Y3ZrNi8 in R3m by r2SCAN meta-GGA => volume 14.7 Å³ per atom
BaCuP2O7 in P-1 by r2SCAN+U => volume 13.0 Å³ per atom [experiment: volume 12.84 Å³/atom (diffraction)]
Tb5Ge3C in P63/mcm by r2SCAN meta-GGA => volume 22.8 Å³ per atom
K2PuHfSe4 in P2/m by r2SCAN+rVV10 => volume 27.5 Å³ per atom